Simulation summary

With PBE, we obtain for A15 Ti3Pt an electronic DOS in a window of about ±0.2 eV centered on the Fermi energy of 1.193 states/eV per atom.
With PBEsol, we obtain for CuRu3Al2 (space group P-3m1) an electronic DOS in a window of about ±0.2 eV centered on the Fermi energy of 1.071 states/eV per atom, an arithmetic mean of the Voigt and Reuss shear moduli of 107.2 GPa, a VRH Young's modulus of 278.0 GPa, a C11 of 407.9 GPa, a C12 of 156.1 GPa and a C13 of 117.3 GPa.
With PBE+SOC, we obtain for B1 scandium antimonide an electronic DOS in a window of about ±0.2 eV centered on the Fermi energy of 0.183 states/eV per atom and a mean carrier speed at the Fermi energy of 6.483 10⁵ m/s.
With AM05, we obtain for ordered Zr0.5Hf0.5C (space group #187) an electronic DOS in a window of about ±0.2 eV centered on the Fermi energy of 0.095 states/eV per atom.
With PBE, we obtain for hexagonal close-packed lutetium an electronic DOS in a window of about ±0.2 eV centered on the Fermi energy of 1.625 states/eV per atom, an orientationally averaged unscreened plasma frequency of 4.398 eV, a ħω_p,ab of 3.713 eV, a c-axis unscreened plasma energy of 5.520 eV, a (ρλ)_avg over directions of 9.377 10⁻¹⁶ Ω m² and a ρ0λ within the basal plane of 13.56 10⁻¹⁶ Ω m².
Calculations on alpha-tin (under uniaxial strain of -1% in the [111] direction) with PBE yield an electronic DOS in a window of about ±0.2 eV centered on the Fermi energy of 0.072 states/eV per atom, a strain energy of 0.711 meV atom⁻¹ and a stress along the uniaxial loading direction (positive for tension) of -0.643 GPa.
Calculations on Ti3AlC (space group Pm-3m) with PBEsol yield an electronic DOS in a window of about ±0.2 eV centered on the Fermi energy of 0.586 states/eV per atom, an arithmetic mean of the Voigt and Reuss shear moduli of 107.9 GPa, a VRH Young's modulus of 265.2 GPa, a C11 of 346.0 GPa, a C12 of 71.12 GPa and a C44 of 91.76 GPa. Measurements on it find a shear modulus of 83.4 GPa (powder) and a Young's modulus of 208.9 GPa (powder).
With LDA, we obtain for CsCl-type RuGa ((110)-plane biaxial strain: -1%) an electronic DOS in a window of about ±0.2 eV centered on the Fermi energy of 0.854 states/eV per atom, a mean carrier speed at the Fermi energy of 4.963 10⁵ m/s, an orientationally averaged unscreened plasma frequency of 7.766 eV, a (ρλ)_avg over directions of 5.554 10⁻¹⁶ Ω m², a strain energy of 3.695 meV atom⁻¹ and a direction-averaged in-plane stress σip (positive for tension) of -4.545 GPa.